Calculated properties

barium pyrophosphate [C2/m]
functional: DFT-r2SCAN
calculated smallest direct gap: 5.556 eV

C$_9$H$_5$N [P-1]
functional: PET-MAD-S 1.6+D3(BJ) (machine-learned potential)
lowest optical phonon at the zone centre (negative if imaginary): 20.85 cm⁻¹

Mo$_{13}$Cu$_3$ [Amm2]
functional: DFT-r2SCAN
longest distance from Mo to its first shell of neighbours: 3.177 Å

Ba3Ga2Ge2 [Immm]
functional: DFT-r2SCAN
longest distance from Ge to its first shell of neighbours: 2.589 Å

Cu3CoPt2Ni2 [Pmmm]
functional: PET-OMat-S (machine-learned potential)
lowest optical phonon at the zone centre (negative if imaginary): 86.31 cm⁻¹

NiCo [P4/nmm]
functional: DFT-r2SCAN
formation energy: 0.0 eV per atom

Au$_4$RhSc$_5$ [P4/mmm]
functional: optB86b-vdW
remark: doubtful: it includes the strain energy of another functional's geometry
formation energy: -0.9 eV per atom

Eu$_4$Sb$_2$O [I4/mmm], +1.6% biaxial strain in the (001) plane
functional: DFT-PBEsol
volume: 27 Å³ per atom

Au$_5$V$_4$Nb [P4/mmm]
functional: PET-OMat-S (machine-learned potential)
bulk modulus: 145 GPa

antifluorite magnesium silicide, +2.4% uniaxial strain along [111], other dimensions held
functional: GW (G0W0@PBE)
calculated band gap: 0.5 eV
experiment: unstrained Mg2Si (Fm-3m): band gap 0.77 eV (extrapolated to 0 K)

SnIr$_4$Sc$_2$Ge [P4/nmm]
functional: r2SCAN+rVV10
volume: 16 Å³ per atom

S [Cmcm], at 1.5 GPa
functional: DFT-r2SCAN
mean electron effective mass: 0.29 electron masses